Within PBE+D3(BJ), a 2D sheet of Sb₂SSeTe in R3m (layer count 3) (remark: doubtful) is found to have a conduction band minimum below the vacuum level of 5.4 eV. Within DFT (r2SCAN), GaAl₃S₆ (010) in Cm (3.6-Å-thick slab) is found to have a conduction band minimum below the vacuum level of 3.8 eV. Sc6InGa2N9 in P-31m was studied in PET-OMat-S+D3(BJ) (machine-learned potential), where its formation enthalpy equals -1.4 eV per atom. Within MACE-MPA-0 (machine-learned potential), WHfTi₂O₈ in P2 is found to have a G_VRH of 41.96 GPa, an E_VRH of 115.2 GPa, a largest normal-mode wavenumber at the simulation cell's Brillouin-zone center of 684.9 1/cm, a mixing enthalpy with respect to C222 WTi₃O₈ and C222 WHf₃O₈ of -0.730 meV per atom, a ν_VRH of 0.373 and a polycrystalline longitudinal elastic wave velocity v_l of 5.740 km s⁻¹. Within DFT (PBEsol), the (010) surface of TiO2-II in Pbcn (11.2 Å film) is found to have an ionization potential (IP) of 7.1 eV. Measurements on TiO2 (phase not stated) find an ionisation energy of 7.3 eV. Within DFT (PBEsol), a neutral Ge vacancy (site 5 of 9) in Ge9Si7 in Pm (32-atom cell) is found to have an average outward breathing displacement of the defect's nearest neighbours of -0.229 Å and a largest atomic shift in the host crystal of 0.410 Å. Ge3SnSi2N8 in Pm was studied in DFT (PBEsol), where its atomic volume equals 12 Å3/atom. Within MACE-MPA-0 (machine-learned potential), Si₂N₂O (010) in Cmc2₁ (5.5-Å-thick slab) is found to have a surface formation energy of 1.9 J/m2. Within DFT (r2SCAN), a neutral Sc-on-Ga antisite defect in GaSc₃O₆ in R3̄ (periodic cell with 40 atoms) is found to have an average outward breathing displacement of the defect's nearest neighbours of 0.072 Å and a largest atomic shift in the host crystal of 0.083 Å. Within rVV10, BN in P6̄m2 is found to have a cell parameter a of 2.516 Å, a unit-cell edge length c of 6.629 Å, a mass density of 2.267 g cm⁻³, an avg. NN distance r_NN of 1.453 Å and a mean B–neighbor distance (3 nearest neighbors) of 1.453 Å. As measured, it has a = 2.504, c = 6.674 Å (α-BN, graphite type). As measured, BN (phase not stated) has a density of 2.27 g/cm³ (theoretical density). Within DFT (r2SCAN), Mg₂Pb₄S₅Se in P3m1 is found to have a theoretical maximum bandgap in the neighbourhood of the Fermi energy of 0.514 eV and a theoretical energy gap between occupied and unoccupied states of 0.514 eV. Within DFT (PBE), GeSi₄C (010) in Imm2 (5.4-Å-thick slab) (remark: doubtful: it includes the strain energy of another functional's geometry) is found to have a surface formation energy of 1.3 J/m2. Within DFT (r2SCAN), GeTe in P63/mmc (remark: doubtful: it includes the strain energy of another functional's geometry) is found to have a formation enthalpy of 0.1 eV per atom. Measurements on GeTe (R3m) find a formation enthalpy of -33.5 kJ/mol. Within DFT (r2SCAN), Na₂MgSiO₄ in Pc is found to have a cell parameter a of 5.236 Å, a lattice parameter b of 5.482 Å, a unit-cell edge length c of 8.717 Å, a mass density of 2.690 g cm⁻³, an avg. NN distance r_NN of 1.834 Å and a cell angle beta (conventional cell) of 126.8 degrees. In experiments on Na2MgSiO4 (Pc), a = 5.26 Å (diffraction, on the paper's own axes). Within DFT (PBE), TiWO₅ (100) in Pmn2₁ (5.7-Å-thick slab) is found to have an avg. NN distance r_NN of 1.782 Å, a vertical distance between the film's topmost and bottommost nuclei of 5.824 Å and a min. internuclear distance of 1.695 Å. A 2D sheet of monoclinic GaTe in C2/m (layer number N = 1) was studied in GLLB-SC, where its hole eff. mass (directional harmonic avg.) equals 0.363 m_e. Ba₂NbRuO₆ in Fm3̄m was studied in DFT (PBE), where its density of states within about 0.4 eV of the Fermi energy equals 0.304 states/eV per atom, its spin polarisation near the Fermi level equals -60.89 %, its G_VRH equals 85.23 GPa, its E_VRH equals 218.2 GPa, its largest normal-mode wavenumber at the simulation cell's Brillouin-zone center equals 715.4 1/cm and its maximum local spin moment equals 0.602 μB. A substitutional vanadium impurity at the Mo site (next to 6 S) in Mo₂S₃Se in R3m (1 out of 8) was studied in PBE+D3(BJ), where its cell parameter a equals 3.192 Å, its unit-cell edge length c equals 35.65 Å, its average nearest-neighbor distance at the 6-coordinate dopant site equals 2.352 Å and its ΔV_atom/V_atom equals -1.630 %. dhcp Al was studied in DFT (PBEsol), where its cell parameter a equals 2.834 Å and its unit-cell edge length c equals 9.342 Å. The (110) surface of NbC in F-43m (8.5 Å film) was studied in DFT (r2SCAN), where its work function φ equals 4.0 eV. In experiments on NbC (Fm-3m), the work function is 3.8 eV. A substitutional Sb impurity at the S site (site 6 of 6) in MgZn₇S₆Se₂ in P3m1 (5.56% Sb-doped) was studied in DFT (r2SCAN), where its cell parameter a equals 3.896 Å, its unit-cell edge length c equals 25.61 Å, its average nearest-neighbor distance at the 4-coordinate dopant site equals 2.568 Å and its ΔV_atom/V_atom equals 1.692 %. Within DFT (PBE), Ga substituting for Si (site 3 of 5) in W4GeSi7 in Amm2 (1 in 14) is found to have a substitution energy E_sub of 0.5 eV. Within DFT (PBE), the (010) surface of Na2CoRuO4 in C2/m (4.5 Å film) (remark: doubtful) is found to have a net magnetization of 0.6 μB per atom. Within DFT (PBE), a (001) film of AuSn4 (about 10 Å thick, with Ga for the outermost Sn) is found to have a work function φ of 4.0 eV. Within DFT (PBE), a neutral vacant N site (site 3 of 4) in Ge₃Si₃N₈ in Imm2 (28-atom simulation cell, with respect to the elemental phases) is found to have a formation enthalpy of 3.7 eV. ZnGeN₂ in R3m was studied in DFT (PBEsol), where its bulk modulus B_0 equals 164 GPa. The (11-20) surface of CuInO2 in P3m1 (7.0 Å film) was studied in DFT (PBE), where its surface formation energy equals 0.5 J/m2. Within DFT (PBE), a 2D sheet of TaS₂ (+1% in-plane biaxial strain) is found to have a cell parameter a of 3.373 Å and a thickness excluding van der Waals radii of 3.110 Å. A film with its surfaces parallel to the (0001) planes of SiO₂ (~13 Å thick) was studied in DFT (PBEsol), where its theoretical direct band gap equals 3.832 eV. Within DFT (PBEsol), a (11-20) film of AlSb (about 11 Å thick, with P for the outermost Sb) is found to have a conduction band minimum below the vacuum level of 4.1 eV. Within DFT (r2SCAN), WCrP2 in P3m1 (remark: doubtful: it includes the strain energy of another functional's geometry) is found to have a formation enthalpy of -0.4 eV per atom. Within DFT (PBEsol), TaNb₃ in Fm3̄m is found to have a density of states within about 0.2 eV of the Fermi energy of 1.454 states/eV per atom and an average v_F of 5.384 10⁵ m/s.